Formula & Space group & Case & Theory & Remark & Result & expt. \\
\hline
TiWC & No. 33 & - & PBE & - & lattice constant a 5.258 Å; cell length b 6.036 Å; c lattice constant 4.772 Å; theoretical density 10.69 g/cc; nearest-neighbor distance averaged over all atoms 2.109 Å; shortest W nearest-neighbour distance 2.106 Å & - \\
Bi2Se3 & Pnma & -1% biaxial strain in the (100) plane & PBE+D3(BJ) & - & E_strain 1.405 meV/atom; avg. in-plane stress (+ = tension) -0.829 GPa & - \\
SrSbP & No. 129 & +2.4% biaxial strain in the (001) plane & LAK & - & E_strain 11.30 meV/atom; avg. in-plane stress (+ = tension) 2.446 GPa & - \\
ZrSSe & - & sheet, +1.5% biaxial strain in its plane & GLLB-SC & - & CBM effective mass 0.55 m0 & - \\
VBiSe4 & No. 8 & at 2 GPa & PBE+D3(BJ) & - & d_max from Bi to its first coordination shell 2.912 Å; relative change in volume ΔV/V_0 -3.938 % & - \\
MgGeN2 & No. 156 & +3% uniaxial strain along [0001], other dimensions held & LDA & - & computed direct gap E_g,dir 0.267 eV & MgGeN2 (Pna21): band gap = 4.28 eV (film, optical transmittance) \\
Lu2YLaO6 & No. 6 & - & PBEsol & doubtful: it includes the strain energy of another functional's geometry & formation energy -3.70 eV per atom & - \\
Ge2STe & Pm & +1% biaxial strain in the (001) plane & PBEsol & - & average volume per atom 24.5 Å^3/atom & - \\
ordered inverse spinel TiMg2O4 & - & -4.5% biaxial strain in the (001) plane & LDA & - & strain component in the direction normal to (001) 5.088 % & - \\
Mn2La2I & No. 187 & +4.5% shear strain between [1-100] and [0001] & PBEsol & - & σ_shear 1.411 GPa & - \\
TiKSSe & No. 25 & - & r2SCAN & - & largest local spin magnetic moment μ_spin 0.796 μ_B & - \\
AlInCu2O4 & No. 164 & - & SevenNet-l3i5+D3(BJ) (machine-learned potential) & - & lowest zone-center optical phonon frequency (negative if imaginary) 51.52 cm⁻¹ & - \\
PbMg & No. 194 & - & r2SCAN & - & average volume per atom 27.8 Å^3/atom & - \\
anti-K2NiF4-type Sr4P2O & - & - & PBE & - & average volume per atom 26.8 Å^3/atom & - \\
HfSi2O6 & No. 5 & - & PBE & doubtful & orientationally averaged effective hole mass (harmonic average) 3.889 m0 & - \\
α′-FeCo & - & - & PBE & - & average volume per atom 11.5 Å^3/atom & volume = 11.66 Å³/atom (diffraction) \\